WNbO₄ (space group Cmmm, no. 65), +1.6% uniaxial strain along [010] by PET-OMAD-S (machine-learned potential) -> V/N 11.4 Å³ per atom
ordered CrS₀.₅Se₀.₅ (space group P4mm, no. 99) by rev-vdW-DF2 -> V/N 17.5 Å³ per atom
Li2PdH4 (space group I4/mmm), -3% biaxial strain in the (001) plane by MACE-MPA-0 (machine-learned potential) -> V/N 9.3 Å³ per atom
NiFeRu₂ (space group C2/m, no. 12), +1.2% biaxial strain in the (001) plane by PBEsol -> V/N 12.3 Å³ per atom
B2 NiAl (space group Pm-3m), +2% uniaxial strain along [111] by PET-OMAD-S (machine-learned potential) -> V/N 11.9 Å³ per atom; vs experiment: unstrained NiAl (Pm-3m): volume = 11.96 Å³/atom (diffraction)
NiNbSi (space group F-43m, no. 216) by SevenNet-0 (machine-learned potential) -> V/N 15.1 Å³ per atom
SnMgO₂ (space group P4mm, no. 99), at 2 GPa by LDA -> V/N 15.4 Å³ per atom
HfSnTe2Se2 (space group C2), +0.75% uniaxial strain along [100] by PBE -> V/N 38.6 Å³ per atom
Fe₂CuSr₃O₆ (space group P4/mmm, no. 123), +1.5% uniaxial strain along [100] by MACE-MPA-0 (machine-learned potential) -> V/N 14.3 Å³ per atom
ordered HgTe₀.₇₅Se₀.₂₅ (space group P-43m, no. 215) by LDA -> V/N 31.9 Å³ per atom
Ba2PbGeF12 (space group C2/m), -1.5% uniaxial strain along [010] by PBEsol -> V/N 14.7 Å³ per atom
InGa2Sb2As (space group P3m1), at 6 GPa by PBEsol -> V/N 26.0 Å³ per atom
InBSb₂ (space group P-4m2, no. 115) by PET-OMAD-S (machine-learned potential) -> V/N 25.2 Å³ per atom
CuSbS₂ (space group R-3m, no. 166) by r2SCAN+SOC -> V/N 18.9 Å³ per atom; vs experiment: CuSbS2 (Pnma): volume = 20.69 Å³/atom (diffraction)
CoO (space group I-4m2, no. 119) by PBE+U -> V/N 12.3 Å³ per atom; vs experiment: CoO (Fm-3m): volume = 9.65 Å³/atom (diffraction)
ordered NaCl₀.₆Br₀.₄ (space group Immm, no. 71) by PET-OMat-S (machine-learned potential) -> V/N 24.9 Å³ per atom
epsilon-Fe, +0.75% biaxial strain in the (10-10) plane by SevenNet-0 (machine-learned potential) -> V/N 10.3 Å³ per atom; vs experiment: unstrained Fe (Im-3m): volume = 11.78 Å³/atom (298 K, diffraction)
Bi₂SbNi₃O₉ (space group C2/m, no. 12) by PBE+U -> V/N 12.7 Å³ per atom
InLiTe₂ (space group Imma, no. 74) by PBEsol -> V/N 26.2 Å³ per atom
GaInSc₂O₆ (space group R3, no. 146), -2% biaxial strain in the (11-20) plane by MACE-MPA-0 (machine-learned potential) -> V/N 11.5 Å³ per atom
ordered Sc₀.₆In₀.₄N (space group I4/mmm, no. 139), -1% biaxial strain in the (001) plane by PET-OMat-S (machine-learned potential) -> V/N 12.0 Å³ per atom
HfAl₂CaO₆ (space group Imm2, no. 44), at 12 GPa by PET-OMat-S (machine-learned potential) -> V/N 9.6 Å³ per atom
In₄CuZnO₈ (space group F-43m, no. 216) by MACE-MPA-0 (machine-learned potential) -> V/N 13.2 Å³ per atom
B4N3As (space group Imm2) by GFN1-xTB (tight binding) -> V/N 10.3 Å³ per atom